Simulation summary

crystal & space group & system & expt. & method & result \\
\hline
Hf$_2$Sn$_3$S$_4$Se$_6$ & P3m1 & +1.5% biaxial strain in the (0001) plane & - & LDA & calculated smallest direct gap 0.913 eV \\
In$_3$AlAs$_2$Sb$_2$ & P$\bar{4}$m2 & on the lattice of In3AlP2Sb2 & - & CAM-B3LYP & calculated smallest direct gap 3.291 eV \\
C$_7$H$_5$Br$_2$NO$_2$ & P$\bar{1}$ & +1.5% uniaxial strain along [001] & - & r²SCAN+D3(BJ) & calculated smallest direct gap 2.973 eV \\
W$_2$CrSe$_4$Te$_2$ & P3m1 & at 4 GPa & - & evGW0@r²SCAN & calculated smallest direct gap 0.889 eV \\
Li$_2$InBiCl$_6$ & R$\bar{3}$ & - & - & DD-r²SCANH & calculated smallest direct gap 4.889 eV \\
zinc metagermanate (ZnGeO$_3$) & R32 & - & - & AM05 & calculated smallest direct gap 1.977 eV \\
Cd6SeTe5 & P3m1 & - & - & HSE06 & calculated smallest direct gap 1.266 eV \\
C$_3$H$_3$BrN$_2$S$_3$ & P2$_1$/m & - & - & TASK & calculated smallest direct gap 2.037 eV \\
Sr$_3$Sc$_2$O$_6$ & I4/mmm & +4.5% shear strain between [100] and [001] & - & optB88-vdW & calculated smallest direct gap 2.619 eV \\
chalcopyrite copper aluminum selenide & - & +1% uniaxial strain along [001] & unstrained CuAlSe2 (chalcopyrite, I-42d): band gap = 2.65 eV (110 K, direct) & vdW-DF3-opt2 & calculated smallest direct gap 0.917 eV \\
C$_6$FI$_2$N$_3$O$_6$ & C2 & - & - & HISS & calculated smallest direct gap 3.604 eV \\
cesium orthotitanate (Cs$_4$TiO$_4$) & C2/m & - & - & HSE06 & calculated smallest direct gap 2.209 eV \\
Cd$_3$HfSe$_2$Br$_6$ & P2$_1$/c & on the lattice of Hg3HfSe2Br6 & - & r2SCAN & calculated smallest direct gap 2.757 eV \\
In4Ta2O11 & P-1 & - & - & M05 & calculated smallest direct gap 4.282 eV \\
NaLiMgZrSe$_4$ & P2/m & -1.5% uniaxial strain along [100], other dimensions held & - & revPBE0 & calculated smallest direct gap 1.996 eV \\
Sr$_3$SnSe & Pm$\bar{3}$m & - & - & r2SCAN & calculated smallest direct gap 0.283 eV \\
PbHg$_3$SSe$_3$ & P3m1 & -1.5% biaxial strain in the (0001) plane & - & vdW-DF & calculated smallest direct gap 0.208 eV \\
Rb$_4$Mg$_2$SnSi & Amm2 & on the lattice of Cs4Mg2SnSi & - & GW (G0W0@r²SCAN) & calculated smallest direct gap 0.608 eV \\
chalcopyrite cadmium germanium diarsenide & I$\bar{4}$2d & at 1 GPa & CdGeAs2 (I-42d) at ambient pressure: band gap = 0.53 eV & evGW@r²SCAN & calculated smallest direct gap 0.591 eV \\
Mg$_2$Cd$_3$Se$_3$Te$_2$ & R3m & -4.5% biaxial strain in the (10-10) plane, other dimensions held & - & TM & calculated smallest direct gap 0.583 eV \\
ScIn$_2$GaN$_4$ & Cmmm & - & - & B1WC & calculated smallest direct gap 1.921 eV \\
Sn$_3$Br$_2$I$_4$ & P$\bar{3}$m1 & at 2 GPa & - & HSE06 & calculated smallest direct gap 2.037 eV \\
CuAu-ordered copper indium disulfide & - & -0.8% biaxial strain in the (001) plane & unstrained CuInS2 (tetragonal, I-42d): band gap = 1.5 eV (direct) & GW (G0W0@HSE06) & calculated smallest direct gap 1.028 eV; median energy of the optical transitions 5.666 eV \\
Mg$_3$SnSe$_2$Te$_2$ & R3m & - & - & HSE06 & calculated smallest direct gap 1.719 eV \\